How well do first-principles methods describe LaRhSn (P-62m)?

Lattice constant a. Calculations give 7.41 Å with DFT (PBEsol) and 7.522 Å with r2SCAN meta-GGA. Measurements give 7.479 Å (ZrNiAl type, X-ray powder diffraction) and 7.487 Å (powder X-ray diffraction).

Electron-phonon coupling. Calculations give 0.99 with r2SCAN meta-GGA, 0.71 with PBEsol with spin–orbit coupling and 0.94 with Eliashberg theory (on r2SCAN's linear response, with PBEsol's spin-orbit correction). In the lab it is 0.57 (single crystal, by McMillan's formula, McMillan formula with mu* = 0.15) and 0.47 (single crystal, by McMillan's formula, McMillan formula with mu* = 0.10).

Debye temperature. Calculations give 231 K with r2SCAN meta-GGA. Experiment gives 241 K (hexagonal ZrNiAl-type, single crystal, calorimetric, specific heat).

Superconducting temperature. Calculations give 6.5 K with Eliashberg theory (on r2SCAN's linear response, with PBEsol's spin-orbit correction), by isotropic Eliashberg theory, 3.8 K with PBEsol with spin–orbit coupling, by Allen and Dynes formula, 7.2 K with r2SCAN meta-GGA, 3.7 K with PBEsol with spin–orbit coupling, by McMillan's formula, 7.3 K with r2SCAN, by McMillan's formula, 7.6 K with r2SCAN, by Allen and Dynes formula and 3.5 K with PBEsol with spin–orbit coupling. Experiment gives 1.9 K (from the heat capacity, on a single crystal).

Band gap. Calculations give 0.00 eV with DFT (PBEsol), 0.00 eV with DFT (PBE), 0.00 eV with r2SCAN meta-GGA, 0.00 eV with r2SCAN+rVV10, 0.00 eV with HSE06 hybrid DFT, 0.00 eV with N12, 0.00 eV with r2SCAN+SOC, 0.00 eV with MS2 and 0.00 eV with DFT-LDA. Experiment gives 0 eV (ZrNiAl type, a metal, no gap).

Lattice constant c. Calculations give 4.231 Å with r2SCAN meta-GGA and 4.211 Å with DFT (PBEsol). Measurements give 4.217 Å (ZrNiAl type, X-ray powder diffraction) and 4.222 Å (powder X-ray diffraction).